Simulation summary

When HgZn3S3Se (P3m1, #156) is calculated with PBEsol, the energy of formation is -0.61 eV/atom.
We ran HSE06 on Re2SeTe3 (P3m1) (at 6 GPa) and found that its calculated band gap is 0.00 eV.
When SbBN2 (P3m1, #156) is calculated with PBEsol, the volume is 10.6 Å³/atom.
We ran rev-vdW-DF2 on InScAsCl (R3m, #160) (at 8 GPa) (remark: without LO-TO splitting) and found that its top optical phonon is 407 cm-1.
When ZnSiS3 (R3c, #161) is calculated with MACE-MPA-0 (machine-learned potential), the volume is 17.4 Å³/atom.
When Na2O (Pnma, #62) is calculated with PBEsol (remark: doubtful: it includes the strain energy of another functional's geometry), the energy relative to the P63/mmc structure is -92.41 meV/atom.
We ran EAM (force field) on WMo3 (P2/m, #10) (uniaxially strained by +4.5% along [100]) and found that its energy relative to the unstrained cell is 28.24 meV/atom and its uniaxial stress, positive in tension is 12.40 GPa.
We ran PW91 on MgSc6HfO12 (C2, #5) and found that its mean electron mass is 0.80 m_e.
When PtIr3Sn4 (R3, #146) is calculated with PET-OMat-S (machine-learned potential), the bulk modulus is 141 GPa.
We ran HSE06@PBE on MgZn2O3 (Cm, #8) (uniaxially strained by +1% along [010]) and found that its calculated band gap is 3.14 eV. Experiment gives MgZn2O3 (alloy, P63mc) a band gap of 3.99 eV (film, optical transmission).
When Si2GeSn (R3m, #160) (uniaxially strained by +0.8% along [1-100]) is calculated with r2SCAN (remark: doubtful: differences from other cells or methods may come from unequal k-meshes, smearings or other settings), the lowest optical phonon at the zone centre (negative if imaginary) is 65.10 cm⁻¹.
We ran PBEsol on Pb2ZrSnO6 (P4mm, #99) and found that its volume is 14.1 Å³/atom.
When WTiO4 (P21/c, #14) is calculated with MACE-MPA-0 (machine-learned potential), the lowest optical phonon at the zone centre (negative if imaginary) is -108.0 cm⁻¹.
When MnTe (Fm-3m, #225) (+1% equibiaxial strain in (111)) is calculated with r2SCAN (remark: not the ground state; doubtful: it includes the strain energy of another functional's geometry), the energy relative to the unstrained cell is -11.70 meV/atom.
When ReNi4 (I4/m) is calculated with PBEsol, the shear modulus (Hill average) is 126.5 GPa, the Young's modulus (Hill average) is 329.1 GPa, the elastic constant C11 is 404.2 GPa, the elastic constant C12 is 194.2 GPa, the elastic constant C13 is 224.8 GPa and the elastic constant C33 is 378.6 GPa.
When Nb6Mn8Ni8Si7 (Fm-3m, #225) is calculated with PBE, the net moment is 0.32 μB/atom.